Computed values

formula & space group & method & result & experimental value \\
\hline
LuNiGe & Pnma & GGA-PBE & largest single-site spin moment (m$_{max}$) 0.000 Bohr magnetons & - \\
TiSn$_2$S$_5$Se & P3m1 & MACE-MPA-0+D3(BJ) (machine-learned potential) & bulk modulus B 37 GPa & - \\
Li$_6$CoCl$_8$ & Fm-3m & GGA-PBE & volume per atom 18.1 Å³/atom & volume 17.99 Å³/atom (diffraction) \\
Pb$_6$Zn$_2$S$_3$Se$_5$ & Pm & GGA-PBEsol & enthalpy of formation -0.52 eV atom⁻¹ & - \\